First-principles data

In experiments on CoS (P63/mmc), the volume is 12.66 Å³/atom (diffraction). Within DFT (PBEsol), NiAs-type CoS (#194) is found to have a V/N of 11.9 Å^3/atom.
Ba4ZnCuH12 (Cmmm) was studied in r2SCAN meta-GGA, where its V/N equals 13.5 Å^3/atom.
GdCu2Ge2 (I4/mmm) was studied in PET-OMat-S (machine-learned potential), where its V/N equals 17.3 Å^3/atom.
Within r2SCAN meta-GGA, Sn4SbP2 (R-3m) is found to have a V/N of 25.3 Å^3/atom.
Experimentally, Cu2La2Mg (P4/mbm) has a volume of 24.86 Å³/atom (diffraction). Within DFT (PBEsol), Cu<sub>2</sub>La<sub>2</sub>Mg (#127) is found to have a V/N of 23.6 Å^3/atom.
AuAgPd<sub>10</sub> (#123) was studied in EAM (force field), where its V/N equals 15.1 Å^3/atom.
Sn<sub>3</sub>Au<sub>2</sub>LiSr<sub>3</sub> (#155) was studied in HSE06 hybrid DFT, where its V/N equals 27.3 Å^3/atom.
ZrS<sub>2</sub> (#186) was studied in r2SCAN+D3(BJ), where its V/N equals 23.0 Å^3/atom.